DFT results

As measured, unstrained Pt (Fm-3m) has a volume of 15.08 Å³/atom (diffraction). MACE-MPA-0 (machine-learned potential) predicts that Pt [Fm-3m] (-1.2% biaxial strain in the (001) plane) has a cell volume per atom of 15.6 A^3/atom.

Measurements on unstrained CuBr (cubic (Td), F-43m) find an electron mass of 0.25 m_e (single crystal). PBEsol gives CuBr [P63mc, hexagonal] (using the CuCl cell parameters) an effective mass of electrons of 0.14 m₀.

r2SCAN predicts that Pd (+1.5% isotropic strain within the (001) plane) has a ρλ figure of merit for basal-plane transport of 4.372 10⁻¹⁶ Ω m², a bulk resistivity × MFP, c direction of 4.453 10⁻¹⁶ Ω m², an E(ε) − E(0) of 2.214 meV per atom and a half-trace of the in-plane stress tensor (compression negative) of 1.361 GPa.

PBE predicts that ZnSe [P63/mmc, hexagonal] (remark: doubtful: it includes the strain energy of another functional's geometry) has a total energy per atom referenced to the zinc-blende (B3) structure of 317.4 meV per atom.

PBEsol predicts that alpha-Zr2N2S (-1% isotropic strain within the (0001) plane) has a longitudinal sound velocity vl (polycrystalline) of 7.182 km/s, a transverse acoustic velocity vT in polycrystalline form of 3.877 km/s and a θD^el of 533.7 K.

PBEsol predicts that In2AlN3 [P3m1, trigonal] has an elastic modulus C33 of 311.4 GPa, an elastic modulus C44 of 52.68 GPa, a VRH Poisson's ratio of 0.315, a Vickers hardness predicted by an empirical model of 9.672 GPa, a longitudinal sound velocity vl (polycrystalline) of 6.282 km/s and a transverse acoustic velocity vT in polycrystalline form of 3.267 km/s.

PBEsol predicts that NbWC [Pmn21] has an incompressibility of 302 GPa.

In experiments on BP (F-43m), the smallest direct gap is 4.25 eV (film, photo- and electroreflectance). HSE06@PBE gives wurtzite BP (+1% uniaxial deformation along [0001]) a calculated smallest direct gap of 3.659 eV.

PBEsol gives B1 YS an EPC constant λ of 0.610 and a 300 K electron mean free path of 5.145 nm.

As measured, CaO (Fm-3m) at ambient pressure has a highest zone-centre phonon of 295 cm⁻¹ (infrared dielectric response). PET-OMAD-S (machine-learned potential) predicts that CaO (at 12 gigapascals) (remark: without LO-TO splitting) has an ω_max(Γ) of 331 1/cm.

PBEsol gives Al3PAs2 [P3m1, trigonal] ((10-10) biaxial strain, ε∥ = +2%, ε⊥ = 0) a harmonic mean of the directional hole effective masses of 0.259 m₀, an E(ε) − E(0) of 9.683 meV per atom and a half-trace of the in-plane stress tensor (compression negative) of 3.404 GPa.

Experimentally, NbN (phase not stated) has a formation enthalpy of -59 kcal/mol (298 K). r2SCAN predicts that WC-type NbN has an E_f of -1.33 eV/atom.

PBEsol predicts that CsCl-type PdIn has a cell volume per atom of 17.2 A^3/atom.

vdW-DF-C09 predicts that InBPSb [R3m] (-1.5% biaxial strain in the (0001) plane) has a harmonic mean of the directional hole effective masses of 0.164 m₀, an E(ε) − E(0) of 5.239 meV per atom and a half-trace of the in-plane stress tensor (compression negative) of -2.599 GPa.

PET-OMAD-S (machine-learned potential) gives half-Heusler ScNiSb [F-43m, cubic] a Hill shear modulus of 62.87 GPa, a modulus of elasticity (Hill average) of 158.0 GPa, an elastic modulus C11 of 197.1 GPa, an elastic modulus C12 of 63.74 GPa, an elastic modulus C44 of 60.45 GPa and a VRH Poisson's ratio of 0.257.

In the lab, unstrained Rb2Te (phase not stated) shows a band gap of 3.3 eV. HSE06 predicts that antifluorite Rb2Te [Fm-3m, cubic] (-1% uniaxial deformation along [001]) has a calculated band gap of 2.59 eV.

PBEsol predicts that NaTlO2 [R-3m] (at 4.5 GPa) (remark: without LO-TO splitting) has an ω_max(Γ) of 441 1/cm.

mBJ predicts that ordered Ge0.5Si0.5C [P-4m2, tetragonal] ((100) biaxial strain, ε∥ = +2%, ε⊥ = 0) has a calculated band gap of 2.22 eV.

PBEsol predicts that B2 IrAl [Pm-3m] has an avg. Fermi velocity vF of 4.593 10⁵ m/s, a Hill shear modulus of 99.13 GPa, a modulus of elasticity (Hill average) of 262.5 GPa, an elastic modulus C11 of 328.4 GPa, an elastic modulus C12 of 208.7 GPa and an elastic modulus C44 of 139.0 GPa.

rev-vdW-DF2 gives TiCd [P4/nmm, tetragonal] (+2% isotropic strain within the (001) plane) (remark: doubtful) an E(ε) − E(0) of 5.679 meV per atom.

optB86b-vdW gives TaWMoP3 [P3m1, trigonal] a cell volume per atom of 14.9 A^3/atom.

PBEsol predicts that Hf4CN3 [Pm-3m, cubic] has a cell volume per atom of 11.5 A^3/atom.

Measurements on unstrained C (graphite, P63/mmc) find a bulk modulus of 33 GPa (298 K). rev-vdW-DF2 gives graphite (C) [P63/mmc, hexagonal] (+1.2% isotropic strain within the (0001) plane) an incompressibility of 143 GPa.

As measured, AlAs (F-43m) at ambient pressure has a band gap of 2.2 eV (298 K). LDA gives AlAs (at 4 gigapascals) a calculated band gap of 1.28 eV.